Simulation summary

BaNi3CoO8 (R-3m) / r²SCAN+U (remark: the magnetic order is undecided) / magnetic moment 0.08 μB/atom
WTeO6 (R-3) / r²SCAN+U / bulk modulus 83 GPa
Hf15Mg16PbN32 (100) (P-4m2, No. 115) / DFT (r2SCAN) / surface energy 1.29 J/m2
AlPt2Ir3Zr3RbAs3 (R3m, No. 160) / DFT (r2SCAN) / density 10.01 g/cm³ / energy above competing phases 123 meV/atom / cohesive energy 5.71 eV/atom / states at Fermi level 0.29 per eV per atom
Ca3GeO5 (P4/ncc, No. 130) / r²SCAN+rVV10 / computed band gap 3.84 eV
metallic rhodium (Rh) (Cm, No. 8) / DFT (r2SCAN) / computed band gap 0.00 eV [experiment: Rh (phase not stated): band gap 0 eV (a metal, no gap)]
BiY2RbTe2 (01-13) (P-3m1, No. 164) / r²SCAN+rVV10 / surface energy 0.49 J/m2
SnTiCu2RbCsO6 (P21/m, No. 11) / r²SCAN+rVV10 / computed band gap 1.46 eV
Pt2B (0001) (P63/mmc, No. 194), slab: large / DFT (r2SCAN) / adsorption energy of H by r2SCAN -0.58 eV / adsorption energy of CH3 by r2SCAN 0.22 eV / adsorption energy of H less that of CH3 by r2SCAN -0.79 eV
WNa5SbSe8 (C2, No. 5), element: Na, temperature: 600, vacancies: 2 / PET-MAD corrected by r²SCAN+rVV10, by classical dynamics / log10 of Na's tracer diffusion coefficient (or its upper limit) at 600 K with 2% of its sites empty, in dynamics under a potential corrected by DFT -4.82 cm²/s / log ionic conductivity of Na (or its upper limit) at 600 K with 2% of its sites empty 0.00 log₁₀ of S/cm / activation energy of Na's diffusion with 2% of its sites empty, in dynamics under a potential corrected by DFT 0.12 eV
Sn2Mn6B (Fm-3m, No. 225) / DFT (r2SCAN) / formation energy -0.08 eV/atom
Pd6Sr2Si (R-3m, No. 166), H_{i} center / DFT (r2SCAN) / binding energy of one added H atom 0.20 eV / volume that one added H atom takes up 5.2 Å³ / change of the cell's net moment with one H atom added 0.00 μB
CdKAs (P4/nmm, No. 129), neutral v_{Cd} center / DFT (r2SCAN) / change of the net moment by a vacancy 0.00 μB
Ni4ScSi (Cccm, No. 66) / DFT (r2SCAN) / shear modulus 83 GPa / Young's modulus 216 GPa
TaTiRhMg2O8 (100) (C2, No. 5), slab: large / the study of adsorption in HSE06+D4 (starting from r²SCAN's structures) (remark: at this coverage) / adsorption energy of OH by HSE06+D4 1.60 eV
Al4Zn4Mg3Cu5LiSe16 (P1, No. 1) / DFT (r2SCAN) / volume 22.2 Å³/atom
ordered W0.5Mo0.5O3 (100) (P21, No. 4) / DFT (r2SCAN) / surface energy 0.69 J/m2
Ti3V2WP6O24 (R3, No. 146) / r²SCAN+U / shear modulus 59 GPa / Young's modulus 155 GPa
Zr2ScN (0001) (R3m, No. 160) / DFT (r2SCAN) / surface energy 1.72 J/m2
Ir2Sc6O (010) (P21/c, No. 14) / DFT (r2SCAN) / work function 2.84 eV
Ta2TiCo3Te6 (P31m, No. 157) / r²SCAN+rVV10 / computed least direct gap 0.40 eV
Ca6GeO8 (Fm-3m, No. 225) / a hybrid's calculation of manganese's light (HSE06 ΔSCF on r²SCAN+U's structure, scaled to measurement) / energy of Mn²⁺'s emission 1.99 eV
Ba2RhH6 (Fm-3m), (111) surface / RPBE / adsorption energy of CO by RPBE -0.38 eV / adsorption energy of N2 by RPBE -0.22 eV / adsorption energy of CO less that of N2 by RPBE -0.16 eV
W2MoZn3Al6 (P21/m) / r²SCAN+rVV10 / magnetic moment 0.00 μB/atom